Compound & Symmetry & Functional & Result & expt. \\
\hline
BeZnGe2As4 & I-42m & DFT-HSE06 & computed E$_g$ (direct) 0.77 eV & - \\
InPS$_4$ & I$\bar{4}$ & DFT-HSE06 & computed E$_g$ (direct) 3.68 eV; computed SOC-corrected band gap 3.58 eV; density 2.98 g/cc; decomposition energy (negative if stable) -16 meV/atom & band gap = 3.44 eV, density = 3.177 g/cm³ (tetragonal, calculated from X-ray cell) \\
AuScSe$_2$ & R$\bar{3}$m & DFT-r2SCAN & computed E$_g$ (direct) 1.70 eV & - \\
Ag$_3$Te$_2$ & C2/m & DFT-HSE06 & computed E$_g$ (direct) 0.53 eV & - \\